Simulation summary

La3Sc2Al3O12 [Ia-3d] was studied in r²SCAN, where its shear modulus of elasticity equals 83 GPa and its elastic modulus (E) equals 211 GPa.

Ba2O6SnTa [Fm-3m] was studied in r²SCAN, where its computed band gap equals 0.16 eV.

SeTe [P1] was studied in r²SCAN+rVV10, where its shear modulus of elasticity equals 14 GPa and its elastic modulus (E) equals 35 GPa.

F2Mo3O7 [Ama2] was studied in r²SCAN, where its crystal density equals 4.31 g cm⁻³, its E_hull (compound itself excluded from the hull) equals -21 meV/atom, its atomization energy per atom equals 5.50 eV/atom and its DOS at the Fermi level equals 0.19 per eV per atom.

GeO8Ti3 [P-4m2] (gap: G0W0) was studied in the Bethe-Salpeter equation (on r²SCAN's bands), where its E_b^BSE (lowest singlet exciton) equals 0.327 eV, its energy of the first bright exciton relative to the lowest singlet exciton equals 108 meV, its energy difference ΔE between the first non-dark singlet state and the lowest singlet state equals 6 meV, its total oscillator strength of the lowest bright exciton equals 1.25 per nm³, its oscillator strength of the first bright exciton along its strongest polarization direction equals 1.9 per nm³ and its exciton singlet–triplet splitting equals 27.0 meV.

Within strained cells' stresses (r²SCAN), Ba2SiSb4 [I-42d] (temperature: 300, bands: hse06, carriers: holes, doping: 19) is found to have a P-wave modulus M as provided to AMSET of 56 GPa.

Bi2MgS5Sn [P3m1] was studied in r²SCAN, where its computed smallest direct band-gap energy E_g,dir equals 1.26 eV.

H6Na2Pd [Fm-3m] (carriers: electrons, per-atom: 0.1) was studied in r²SCAN, where its T_c at 0.1 e/atom electron doping (r2SCAN) equals 33.3 K, its superconducting critical temperature T_c at an electron doping of 0.1 per atom (anisotropic theory, r2SCAN) equals 39.6 K, its λ (r2SCAN, electron doping of 0.1 e/atom) equals 0.78 and its logarithmic average phonon frequency ω_log at a doping of 0.1 electrons per atom in r2SCAN equals 69.5 meV.

NbSi2Te2Ti [P4mm] was studied in r²SCAN+rVV10, where its crystal density equals 6.06 g cm⁻³, its E_hull (compound itself excluded from the hull) equals 66 meV/atom, its atomization energy per atom equals 5.02 eV/atom and its DOS at the Fermi level equals 0.39 per eV per atom.

As2Lu3Se [I4/mmm] was studied in r²SCAN+rVV10, where its crystal density equals 9.36 g cm⁻³, its E_hull (compound itself excluded from the hull) equals 13 meV/atom, its atomization energy per atom equals 5.57 eV/atom and its DOS at the Fermi level equals 0.23 per eV per atom.

Within r²SCAN, Be3N [P-3m1] is found to have a crystal density of 2.00 g cm⁻³, an atomization energy per atom of 4.32 eV/atom and a DOS at the Fermi level of 0.166 per eV per atom.

Within r²SCAN, Lu5In5Te8Se2 [R-3m] is found to have a computed smallest direct band-gap energy E_g,dir of 1.03 eV.

Within perturbation theory (r²SCAN), CsTe2Y [R-3m] (temperature: 900, bands: hse06, carriers: holes, doping: 19) is found to have an optical dielectric constant (AMSET input) of 5.8.

A (11-23)-oriented surface of MoZn2 [P63/mmc] was studied in GGA-PBEsol, where its surface energy γ equals 2.18 J/m².

BrCuPb4Se4 [P3m1] was studied in HSEsol, where its computed band gap equals 0.96 eV.

SeO2 [P212121] was studied in a learned potential, on a structure that the potential relaxed and DFT didn't, where its volume after relaxation with a machine-learning interatomic potential instead of DFT equals 14.35 Å3/atom, its formation energy from a machine-learning potential on its own relaxed structure without DFT relaxation equals -0.778 eV/atom and its MLIP energy above competing phases (MLIP-relaxed structure, no DFT relaxation) equals 18 meV/atom. Measurements on SeO2 (P42/mbc) find a volume of 14.75 Å³/atom (286 K, diffraction) and a formation enthalpy of -225.35 kJ/mol (298 K).

Li2LuYFe2H12 [P-4m2] (temperature: 300) was studied in r²SCAN, where its phonon thermal conductivity along the c axis at room temperature from r2SCAN Boltzmann transport calculations equals 3.74 W m-1 K-1.

O2TlY [R-3m] was studied in r²SCAN+rVV10, where its crystal density equals 8.10 g cm⁻³, its E_hull (compound itself excluded from the hull) equals 91 meV/atom and its atomization energy per atom equals 5.70 eV/atom.

Within r²SCAN, Y4Rh7As6 [Im-3m] is found to have a shear modulus of elasticity of 64 GPa and an elastic modulus (E) of 168 GPa.

Within r²SCAN, with a whole hole, trifluorosulfonium tetrafluoroborate [P212121] (element: S, hole: whole) is found to have a S K-edge energy at the first inflection point (full core hole) of 2477.6 eV, a S K-edge first-peak energy with a full core hole of 2478.0 eV, a cross-section σ at the first sulfur K-edge NEXAFS peak with a full 1s hole of 1.402 Mb and a position of the sulfur K-edge absorption maximum in the full core-hole (FCH) approximation of 2478.0 eV.

Within Boltzmann equation in r²SCAN, Be4Te5Zn [I-4] (temperature: 300) is found to have a Tr(κ_L)/3 (r2SCAN, T = 300 K) of 22.2 W m-1 K-1, a lowest directional κ_L at room temperature (r2SCAN, phonon BTE) of 22.06 W m-1 K-1, a ratio of largest to smallest principal lattice thermal conductivity at room temperature from the phonon Boltzmann equation at the r²SCAN level of 1.01, a mean relative phonon linewidth at room temperature (BTE, r2SCAN) of 0.50 % and a fractional contribution of intermode tunnelling to κ_ph at room temperature from the phonon Boltzmann equation in r2SCAN of 0.00 %.

Ag2PdO3 [C2/m] was studied in r²SCAN, where its ΔH_f equals -0.34 eV/atom.

BeAl2Se4 [I-42m] was studied in r²SCAN+rVV10, where its computed band gap equals 2.90 eV.

Ba2O12Rb3ReSiW [P-1] (gap: HSE06, wavelength: 589, thickness: 500) was studied in an independent-particle absorption spectrum (r²SCAN, shifted to HSE06's gap), where its computed blueshift of the optical absorption onset from the electronic band gap equals 0.23 eV, its optical constant n at 589 nm equals 1.72 and its birefringence value (Δn) at λ = 589 nm equals 0.018.

Within r²SCAN, AgAl2As5Ge2 [C2] is found to have a ΔH_f of -0.23 eV/atom.

Sm3Au3Bi4 [I-43d] was studied in r²SCAN, where its shear modulus of elasticity equals 38 GPa and its elastic modulus (E) equals 97 GPa.

O10SbV3 [P1] was studied in r²SCAN, where its incompressibility equals 124 GPa.

Within r²SCAN, a (320)-oriented surface of CdN2Ti [Pna21] (remark: may be polar) is found to have a surface energy γ of 1.67 J/m².

Within r²SCAN+U, MoO3 [I4/m] is found to have a shear modulus of elasticity of 46 GPa and an elastic modulus (E) of 114 GPa.

Within r²SCAN, Ta2Zn3Al14Ge [I4/mmm] is found to have a ΔH_f of -0.08 eV/atom.

ScZrCN [R3m] was studied in r²SCAN, where its line resistivity at 8 nm linewidth and 300 K (square cross-section, r2SCAN) equals 111.4 μΩ cm.

AlIr5O24V6 [C2/m] was studied in Boltzmann equation in r²SCAN+U, where its mean fractional linewidth ⟨Γ/ω⟩ at room temperature from the r2SCAN+U phonon Boltzmann equation equals 0.77 %.